Simulation summary

crystal  space group  system  theory  remark  result  expt.
K₂Pb₂O₃  I2₁3, cubic  -  r2SCAN+rVV10  -  volume 20.8 Å³/atom  volume 21.31 Å³/atom (diffraction)
cubic strontium titanium trioxide  Pm3̄m, cubic  -  r2SCAN+U  -  density 5.09 g/cm³; energy above competing phases -47 meV/atom  density 5.13 g/cm³ (isometric, single crystal)
CaAgP  P6₃/mmc, hexagonal  (0001)-oriented surface  r2SCAN  -  surface energy 0.96 J/m2  -
Mn₃Pt₇  Cmmm, orthorhombic  -  r2SCAN  -  volume 14.9 Å³/atom  -
cubic potassium metatantalate  -  -  r2SCAN  -  density 7.01 g/cm³; energy above competing phases -86 meV/atom; cohesive energy 6.39 eV/atom  density 7.015 g/cm³ (cubic, single crystal)
ScTa₂Al₄  I4/mmm, tetragonal  -  r2SCAN  -  net magnetic moment 0.00 μB/atom  -
Ca₈Zr₃RuO₁₆  C2/m, monoclinic  -  r2SCAN  -  formation energy -3.22 eV/atom  -
MnFe₅Al₄  C2/m, monoclinic  -  r2SCAN  -  largest atomic moment 3.45 μB; magnetisation 0.00 T; size of the spin polarisation at Fermi level 0.00 %  -
AgMgGaTe₃  Cc, monoclinic  -  r2SCAN+rVV10  -  calculated least direct gap 1.20 eV  -
LiAlZrO₄  Imma, orthorhombic  -  r2SCAN  -  bulk modulus 129 GPa  -
CoIr2  Immm  -  r2SCAN  -  shear modulus 169 GPa; Young's modulus 427 GPa  -
Y₂GaTe  P6₃/mmc, hexagonal  -  PBEsol  with most of the surface rearranged  mean surface energy of the equilibrium shape 0.53 J/m²; share of the equilibrium shape on its main form of face 53 %; flatness of the equilibrium shape 1; elongation of the equilibrium shape 2.12; sphericity of the equilibrium shape 0.87; formation energy of a 5 nm particle -0.780 eV per atom  -
Mg₈Hg₈Zn₁₆TeSe₃₁  Cm, monoclinic  -  HSEsol  -  calculated band gap with spin-orbit coupling 1.71 eV; density 5.66 g/cm³; energy above competing phases 30 meV/atom  -
kesterite-type Cu₂ZnSiTe₄  -  -  HSE06  -  calculated band gap 1.26 eV  Cu2ZnSiTe4 (stannite, I-42m): band gap 1.47 eV (300 K, direct)
Cs₁₂Au₆Sn  Im3̄, cubic  (100)-oriented surface  RPBE  relaxed again to an a axis 7% longer than its try's  adsorption energy of OH by RPBE -1.15 eV  -
indium thioiodide  Pmmn, orthorhombic  -  HSE06  -  calculated band gap 2.22 eV  -